| compound | symmetry | case | method | remark | result | lab value |
|---|---|---|---|---|---|---|
| Bi6Ca4O13 | Amm2, No. 38 | - | TASK | doubtful | average electron effective mass 0.36 m₀ | - |
| P2PbTe4 | R-3m, No. 166 | keeping the PbAs2Te4 lattice | sX-LDA | - | computed min. direct gap 0.676 eV | - |
| Al8Ga | I4/mmm, No. 139 | - | GGA-PBEsol | - | electronic density of states near the Fermi level (within about 0.2 eV) 0.413 states/eV per atom | - |
| CaSe4Sr3 | Pm-3m, No. 221 | - | GGA-PBEsol | - | extraordinary minus ordinary refractive index 0.000 | - |
| AsNa3Sb2Sr3 | P-62m, No. 189 | - | LDA | - | cell volume per atom 29 A^3/atom | - |
| Co2CuPt3 | P4/mmm, No. 123 | - | LDA | - | total magnetic moment per atom 0.8 μ_B/atom | - |
| wurtzite GaP | - | under biaxial strain of +1.5% in the (10-10) plane, other dimensions fixed | r2SCAN+D3(BJ)-ATM | - | lowest optical phonon frequency at Γ (imaginary shown as negative) 83.63 cm-1; average high-frequency dielectric constant 9.291; mean long-wavelength refractive index 3.048 | unstrained GaP (F-43m): electronic permittivity = 9.11; unstrained GaP (sphalerite, F-43m): refractive index = 3.2 |
| Sb2Zr | I4/mcm, No. 140 | - | vdW-DF-C09 | - | cell volume per atom 24 A^3/atom | Sb2Zr (Pnnm): volume = 24.13 Å³/atom (diffraction) |
| CaSSe | Cmcm, No. 63 | - | HSE06+D3 | - | density ρ 3.320 g/cm³; mean distance to the closest neighbouring atom 2.489 Å; a 3.876 Å; cell length b 20.16 Å; c-axis lattice parameter 3.869 Å; average nearest-neighbor distance at the 9-coordinate Ca site 3.054 Å | - |
| NbP | Pnma | on the lattice of WP | GGA-PBEsol | - | λ_e-ph 0.265; average distance an electron travels between collisions at 300 K 7.593 nm | - |
| CsLi2Sb | Pmmn, No. 59 | - | GGA-PBEsol | - | K_0 17 GPa | - |
| Cd2OSe | I-42d, No. 122 | - | PET-OMat-S (machine-learned potential) | without LO-TO splitting | highest phonon wavenumber at q = 0 (without LO–TO splitting) 393 cm-1 | - |
| Al3Ca2Cu | R-3m, No. 166 | - | HSE06 | - | electronic density of states near the Fermi level (within about 0.2 eV) 0.394 states/eV per atom | - |
| K4H4TeS3 | P1 | - | MACE-MPA-0+D3(BJ) (machine-learned potential) | doubtful | cell volume per atom 23 A^3/atom | - |
| Au2Ga2Se3Te | C2, No. 5 | - | HSE06 | - | computed min. direct gap 0.821 eV | - |
| Al2Pd | P-62m, No. 189 | - | MEAM (force field) | - | G_VRH 43.42 GPa; Young's modulus E in the Hill approximation 117.1 GPa; ΔE relative to Fm-3m -158.0 meV per atom; Poisson's ratio (Hill) 0.348; polycrystalline P-wave velocity 5.428 km/s; transverse sound velocity v_t of the polycrystalline aggregate 2.621 km/s | - |
| B2CoIr2Sc | Cccm, No. 66 | under biaxial strain of +2% in the (010) plane | PBEsol+SOC | - | electronic density of states near the Fermi level (within about 0.4 eV) 0.486 states/eV per atom | - |
| Ti3ZnC | Pm-3m | - | r²SCAN | - | electronic density of states near the Fermi level (within about 0.2 eV) 0.590 states/eV per atom; directionally averaged bare plasma frequency 3.477 eV; bulk resistivity × MFP, directional mean 13.85 10⁻¹⁶ Ω m² | - |
| La6Al2CO | Fm-3m | - | HSE06 | - | computed energy band gap 0.0 eV | - |
| CaF2 | Fm-3m | +2.25% shear strain between [001] and [110] | HSE06+BSE | - | ground-state direct-exciton binding energy 1.313 eV; lowest optically allowed excitonic transition energy 8.370 eV; index of refraction at 589 nm (excitons included) 1.573 | unstrained CaF2 (Fm-3m): exciton binding energy = 1 eV (single crystal, from exciton peak to conduction band bottom, spectra accuracy about 0.6 eV, X-ray emission/quantum yield spectra), refractive index = 1.43 (mean index) |
| BaScGeF | P4/nmm | -1% biaxial strain in the (110) plane | SevenNet-0 (machine-learned potential) | - | cell volume per atom 25 A^3/atom | - |
| GaO | Immm, No. 71 | under 8 GPa pressure | WC | - | computed min. direct gap 2.280 eV | - |
| B2NP | I-42d, No. 122 | under biaxial strain of -2.4% in the (001) plane | PBEsol on HSE06 bands + spin-orbit coupling | doubtful | mean μ_e in the strained plane at 300 K 769.6 cm²/Vs; p-type carrier mobility at 300 K, perpendicular to the plane of applied strain 342.6 cm²/Vs | - |
| Al3PSb2 | Imm2, No. 44 | under biaxial strain of +4.5% in the (001) plane | GGA-PBEsol | - | lowest optical phonon frequency at Γ (imaginary shown as negative) 68.08 cm-1; lattice thermal conductivity (κ_xx + κ_yy + κ_zz)/3 at 300 K 24.56 W m-1 K-1; orientation-averaged phonon thermal conductivity at 300 K for isotopically pure material 25.07 W m-1 K-1 | - |